DFT results

r2SCAN gives ZnHg$_{4}$CdS$_{6}$ (010) [Cm] (thickness t = 6.1 Å) a VBM depth below vacuum of 5.93 eV.
PBEsol gives Sr$_{3}$As$_{2}$ [P-3m1] a harmonic mean of the directional hole effective masses of 0.256 m_0, a Hill shear modulus of 17.62 GPa, a Young's modulus E in the Hill approximation of 45.51 GPa, a stiffness matrix element C11 of 68.02 GPa and a stiffness matrix element C12 of 31.06 GPa.
r2SCAN gives Pt substituting for Ag (Pt$_\text{Ag}$) in rocksalt AgCl [Fm-3m] (site fraction 1/16) a mean dopant-site bond length (CN = 6) of 2.726 angstrom and a ΔV/V (per-atom volumes) of 0.439 %.
LDA predicts that NiRuY$_{2}$ [P4/mmm] has an electronic density of states near the Fermi level (within about 0.4 eV) of 0.487 states/eV per atom.
N12 predicts that CdPbBr$_{2}$I$_{2}$ [C2/m] (remark: doubtful: it includes the strain energy of another functional's geometry) has an enthalpy of formation of -0.71 eV per atom.
r2SCAN predicts that the (010) surface of Sr2CaIr [Pnma] (4.8 Å film) has a γ$_{surf}$ of 0.50 J/m^2.
In experiments on MoMgN2 (P63/mmc), the volume is 9.68 Å³/atom (298 K, diffraction). SevenNet-0 (machine-learned potential) predicts that rocksaline MoMgN$_{2}$ has an average volume per atom of 9.9 Å³/atom.
HISS predicts that a film, in (11-20) orientation, of MoBaF$_{6}$ (thickness: approx. 11 Å, indexing: ordered cell, substitution: H for outermost F) has a highest spin moment of any atom of 1.294 μ_B.
HSE12 predicts that the (100) surface of TiAgIn [C2/m] (7.1 Å film) (remark: doubtful: it includes the strain energy of another functional's geometry) has a γ$_{surf}$ of 1.23 J/m^2.
PBEsol gives a (001) film of FeAs (about 9 Å thick, with P for the outermost As) an average nearest-neighbor distance of 2.265 angstrom, a thickness between the outermost atoms of 7.585 angstrom and a nearest-neighbor distance between a substituted site and the rest of the film of 2.212 angstrom.
r2SCAN predicts that In3NSb2 [I-4m2] has a lattice parameter a of 4.271 angstrom, a lattice constant c of 17.96 angstrom, a crystallographic density D$_{x}$ of 6.102 g/cm^3, an average nearest-neighbor distance of 2.550 angstrom and a min. internuclear distance of 2.333 angstrom.
PBEsol gives In$_{7}$HfPt$_{12}$ [P-6m2] (near configuration) (remark: doubtful: the reference from which the result counts may be unsound) a pairwise interaction energy ΔE$_{int}$ (positive = repulsive) of -0.289 eV.